Simulation summary

* AsPPd (Cc, monoclinic): LDA volume 17.4 Å³/atom
* Co2NiPtSi8 (I4/mmm, tetragonal): PET-OMat-S (machine-learned potential) volume 13.7 Å³/atom
* CHfN2Ti2 (I4/mmm, tetragonal): MACE-MPA-0 (machine-learned potential) volume 10.6 Å³/atom
* NbO4Ti (I-4m2, tetragonal): GGA-PBEsol volume 12.1 Å³/atom
* zinc-blende indium(III) antimonide (F-43m, cubic): PBE+D4 volume 35.0 Å³/atom; vs expt.: volume = 33.98 Å³/atom (diffraction)
* AgI4In (P2/m, monoclinic): PET-OMAD-S+D3(BJ) (machine-learned potential) volume 31.4 Å³/atom
* C4Ge2Si5Sn (Pm, monoclinic): PET-MAD-S 1.6 (machine-learned potential) volume 14.1 Å³/atom
* ZrSn2GeO8 (I-4): revPBE volume 11.6 Å³/atom
* rock-salt niobium monocarbide: r²SCAN volume 11.3 Å³/atom; vs expt.: volume = 11.16 Å³/atom (diffraction)
* AlAsGaN (P3m1, trigonal): GGA-PBEsol volume 16.5 Å³/atom
* HfO6Sr2Ti (Fm-3m, cubic): PW91 volume 13.2 Å³/atom
* La3SSe2 (Immm, orthorhombic): GGA-PBE volume 27.4 Å³/atom
* cesium hexafluoroantimonate (R-3, rhombohedral): CHGNet 0.3.0 (machine-learned potential) volume 20.7 Å³/atom; vs expt.: volume = 18.62 Å³/atom (diffraction)
* alpha-titanium sesquioxide: RPBE volume 10.8 Å³/atom; vs expt.: volume = 10.44 Å³/atom (diffraction)
* Ba2O3Pd (Immm, orthorhombic): r²SCAN volume 17.5 Å³/atom; vs expt.: volume = 17.39 Å³/atom (diffraction)
* N3TiVZr (P3m1, trigonal): GGA-PBEsol volume 9.8 Å³/atom
* L10 CuPd: r²SCAN volume 13.3 Å³/atom; vs expt.: CuPd (Pm-3m): volume = 13.34 Å³/atom (diffraction)
* CSi9 (R3m, rhombohedral): Tersoff (force field) volume 18.0 Å³/atom
* GeSi10Sn (P1, triclinic): GGA-PBE volume 21.8 Å³/atom
* CHf2N (R-3m, rhombohedral): PET-OMAD-S (machine-learned potential) volume 11.8 Å³/atom
* 4H-zinc(II) selenide (P63mc, hexagonal): r²SCAN volume 22.7 Å³/atom; vs expt.: ZnSe (F-43m): volume = 22.76 Å³/atom (diffraction)
* GeMg8Si2Sn (I4/mmm, tetragonal): MACE-MPA-0 (machine-learned potential) volume 22.6 Å³/atom
* TaW (Cmmm, orthorhombic): EAM (force field) volume 16.8 Å³/atom
* GePd3PtSi3 (Pm, monoclinic): PET-MAD-S 1.6 (machine-learned potential) volume 15.2 Å³/atom
* AlGaN2 (P3m1, trigonal): WC volume 11.0 Å³/atom
* LaPb2Sn (P4/mmm, tetragonal): rev-vdW-DF2 volume 30.6 Å³/atom
* GeO6Si2 (C2, monoclinic): rigid-ion Morse (force field) volume 13.7 Å³/atom
* Hg4Te5Zn (R3m, rhombohedral): r²SCAN volume 34.1 Å³/atom
* Ge3Ni2 (P-3m1, trigonal): SevenNet-l3i5 (machine-learned potential) volume 14.7 Å³/atom
* PdPtTe4 (P21/c, monoclinic): GGA-PBEsol volume 23.7 Å³/atom
* CoNb3S6 (P6322): PET-OMat-S (machine-learned potential) volume 17.1 Å³/atom
* YScN2 (P4/mmm): GGA-PBE volume 13.2 Å³/atom